Compound & Symmetry & Case & Functional & Remark & Result & lab value \\
\hline
Hf3Ge2 & P4/mbm & neutral Ge vacancy, 30-atom cell & DFT-r2SCAN & - & near-Fermi-level density of states (DOS, window half-width ≈ 0.4 eV) 0.650 states/eV per atom & - \\
Se & Pbam & substitutional I atom, 12.5% I-doped & PBEsol+SOC & doubtful & near-Fermi-level density of states (DOS, window half-width ≈ 0.4 eV) 0.381 states/eV per atom & - \\
ZrWN2 & P-6m2 & neutral N vacancy (next to 3 W and 2 Zr), 32-atom cell & DFT-r2SCAN & - & near-Fermi-level density of states (DOS, window half-width ≈ 0.4 eV) 0.387 states/eV per atom & - \\
ordered Sn$_{0.5}$Si$_{1.5}$GeC & P3m1 & neutral Ge vacancy defect (site 1 of 2), cell size N$_{atoms}$ = 32 & DFT-PBEsol & doubtful & near-Fermi-level density of states (DOS, window half-width ≈ 0.4 eV) 0.179 states/eV per atom & - \\
tantalum tungsten molybdenum phosphide (TaWMoP$_{3}$) & Cm & substitutional C on the P site (next to 1 Mo, 3 Ta and 2 W), 5.56% C-doped & DFT-PBEsol & - & near-Fermi-level density of states (DOS, window half-width ≈ 0.4 eV) 0.430 states/eV per atom & - \\
MnPTe$_{3}$ & - & substitutional Ge on the P site in a sheet, on 1 of 6 sublattice sites & DFT-PBEsol & - & near-Fermi-level density of states (DOS, window half-width ≈ 0.4 eV) 0.468 states/eV per atom; spin polarisation near the Fermi level 41.66 %; total spin magnetic moment of the cell 25.11 μ_B; maximum site-projected spin moment 3.844 μ_B & - \\
ordered Hf$_{0.5}$Zr$_{0.5}$H$_{2}$ & Imma & neutral interstitial O atom, cell size N$_{atoms}$ = 24 & DFT-r2SCAN & - & near-Fermi-level density of states (DOS, window half-width ≈ 0.4 eV) 0.225 states/eV per atom & - \\
Hf2ZrTiSi4 & Pm & Y substituting for Hf (site 2 of 2), under +4.5% of biaxial strain in the (001) plane (on the ordered crystal's own axes), 12.5% Y & revPBE & - & near-Fermi-level density of states (DOS, window half-width ≈ 0.4 eV) 0.350 states/eV per atom & - \\
palladium platinum germanide (PdPt$_{3}$Ge$_{4}$) & Pm & - & DFT-PBEsol & - & near-Fermi-level density of states (DOS, window half-width ≈ 0.4 eV) 0.271 states/eV per atom; E$_{mix}$ (ref. PtGe and PdGe, both Pnma) -7.784 meV atom⁻¹ & - \\
3R-AgNiO$_{2}$ & R$\bar{3}$m & - & DFT-PBE & - & near-Fermi-level density of states (DOS, window half-width ≈ 0.4 eV) 0.482 states/eV per atom; spin polarisation near the Fermi level 71.00 %; maximum site-projected spin moment 0.736 μ_B & AgNiO2 (2H delafossite, charge-ordered tripled cell, P6322): ordered moment 1.552 μB (for Ni, 4 K, neutron powder diffraction) \\
niobium tin sulfide (NbSn$_{2}$S$_{6}$) & P$\bar{3}$m1 & substitutional In on the Sn site, 25% In-doped & PBE+D3(BJ) & - & near-Fermi-level density of states (DOS, window half-width ≈ 0.4 eV) 0.375 states/eV per atom & - \\
ordered W$_{0.5}$Mo$_{0.5}$N & P6$_{3}$/mmc & - & DFT-r2SCAN & - & near-Fermi-level density of states (DOS, window half-width ≈ 0.4 eV) 0.395 states/eV per atom & - \\
ordered Si$_{0.5}$Sn$_{0.375}$Ge$_{0.125}$ & P$\bar{4}$3m & neutral Si vacancy defect, cell size N$_{atoms}$ = 32 & DFT-PBEsol & - & near-Fermi-level density of states (DOS, window half-width ≈ 0.4 eV) 0.223 states/eV per atom & - \\
rhodium oxide (RhO$_{2}$) & P4$_{2}$/mnm & - & DFT-PBEsol & - & near-Fermi-level density of states (DOS, window half-width ≈ 0.4 eV) 0.561 states/eV per atom & - \\
Ag-Cu-In compound AgCuIn$_{4}$ & I422 & substitutional Cd on the Ag site, on 1 of 4 sublattice sites & rSCAN & - & near-Fermi-level density of states (DOS, window half-width ≈ 0.4 eV) 0.343 states/eV per atom & - \\
tantalum titanium carbide (Ta$_{2}$TiC$_{3}$) & P$\bar{3}$m1 & substitutional B on the C site (next to 3 Ta and 3 Ti), on 1 of 12 sublattice sites & DFT-PBE & - & near-Fermi-level density of states (DOS, window half-width ≈ 0.4 eV) 0.311 states/eV per atom & - \\